Calculated properties

zincblende AlSb; optB86b-vdW; elastic tensor component C33 79.5 GPa; elastic tensor component C44 37.6 GPa; elastic tensor component C66 37.6 GPa; vs observed: C44 = 41 GPa
rhombohedral SbAs (R3m); r2SCANh; formation energy from the elements 0.01 eV per atom
stephanite (Ag₅SbS₄), on the r2SCAN structure; LC-ωPBE; theoretical band gap Eg 6.20 eV; vs observed: band gap = 1.62 eV (stephanite, powder, diffuse reflectance spectroscopy)
orthorhombic YFeO₃ (Pnma); PET-OMat, harmonic, on a structure that the potential relaxed and DFT didn't (remark: without LO-TO splitting); top zone-centre optical mode 617 cm-1
sulvanite Cu3NbSe4 (P-43m); rVV10; unit-cell edge length a 5.704 angstrom; vs observed: a = 5.638 Å (X-ray diffraction)
Cu3SbSe3 (Pnma); SCAN; formation energy from the elements -0.13 eV per atom; vs observed: formation enthalpy = -164 kJ/mol (298 K, EMF)
SmPd2Al3 (P6/mmm); r²SCAN; unit-cell edge length a 5.403 angstrom; lattice parameter c 4.222 angstrom; vs observed: a = 5.413, c = 4.2 Å (diffraction)
monoclinic KAsSe₂ (Cc), on the r2SCAN+rVV10 structure; QSGW with the vertex; theoretical Eg (direct) 3.12 eV
cubic ZrTe₃O₈ (Ia-3); r2SCAN+D4; formation energy from the elements -1.79 eV per atom
orthorhombic BiPS₄ (Ibca), on the r2SCAN+rVV10 structure; mTASK; theoretical Eg (direct) 2.56 eV
zincochromite (ZnCr₂O₄); rev-vdW-DF2; atomic volume 10.3 A^3/atom; vs observed: volume = 10.32 Å³/atom (298 K, diffraction)
monoclinic Ga2S3 (Cc); vdW-DF3-opt2; atomic volume 21.6 A^3/atom; vs observed: volume = 21.34 Å³/atom (294 K, diffraction)
tetragonal TlS (I4/mcm), on the r2SCAN+rVV10 structure; G0W0 from r2SCAN; theoretical band gap Eg 1.34 eV; vs observed: band gap = 0.9 eV
hashemite (BaCrO₄); r2SCAN+D3; unit-cell edge length a 9.080 angstrom; lattice parameter b 5.494 angstrom; lattice parameter c 7.303 angstrom; vs observed: a = 9.103, b = 5.526, c = 7.337 Å (diffraction, on the paper's own axes)
hexagonal Ce₃Al; GGA-PBEsol; unit-cell edge length a 6.551 angstrom; lattice parameter c 5.277 angstrom; vs observed: a = 7.05, c = 5.462 Å (α, A3)
C14 HfAl₂ (P6₃/mmc); rVV10; atomic volume 17.3 A^3/atom